Computed values

2H-ScCuO2 in P63/mmc | DFT-LDA | mean electronic relative permittivity 6.031 | long-wavelength refractive index (mean over directions) 2.456 | birefringence (extraordinary less ordinary index) -0.147
Ti2CuPtGa2 in P-6m2 | r²SCAN | resistivity times mean free path, ρλ (along c) 4.710 10⁻¹⁶ Ω m²
GeSbAs2 in Cm | r²SCAN | lowest optical phonon at the zone centre (negative if imaginary) 73.83 cm⁻¹
MnTe in Cmc21, +0.8% uniaxial strain along [100] | HSE | magnetic moment 0.00 μB per atom
Zr2SiAsTe2 in P-4m2, +0.75% biaxial strain in the (001) plane | HSE06+D3(BJ) | lowest optical phonon at the zone centre (negative if imaginary) 82.94 cm⁻¹
cubic Sc6Sn2C in Fm-3m | DFT-LDA | volume 19.2 Å³ per atom
orthorhombic K2AgSb in Cmcm | vdW-DF-cx | volume 33.3 Å³ per atom; vs observed: K2AgSb (C2221): volume 33.97 Å³/atom (diffraction)
tetragonal SrAu2ZnGa in I-4m2 | DFT-LDA | density of states within about 0.2 eV of the Fermi level 0.464 states/eV per atom
orthorhombic HfNb4 in Fmmm | r²SCAN | volume 18.8 Å³ per atom
SrPdAg4 in P-6m2, -3% biaxial strain in the (10-10) plane, other dimensions held | PET-OMAD-S (machine-learned potential) (remark: without LO-TO splitting) | highest zone-center phonon 246 cm⁻¹
Ga2InN2Sb in Cm | DFT-LDA | formation energy -0.22 eV per atom
K2TlInCl8 in I-4 | GGA-PBEsol | volume 29.9 Å³ per atom
orthorhombic Ta2NbVS8 in Pmm2 | HSE03 | largest spin moment on one atom 1.569 μB
trigonal TiPtS2Se2 in P3m1, -3% uniaxial strain parallel to [1-100] | rVV10 | lowest optical phonon at the zone centre (negative if imaginary) 28.86 cm⁻¹
orthorhombic Ca5MgGe2O2 in Imm2 | HSE (remark: doubtful: the cell and its end members may not have kept one structure) | energy of mixing from Ca3GeO and Mg3GeO in the Imma structure 16.68 meV/atom
rhombohedral BaPdZnAl in R3m | rev-vdW-DF2 | formation energy -0.48 eV per atom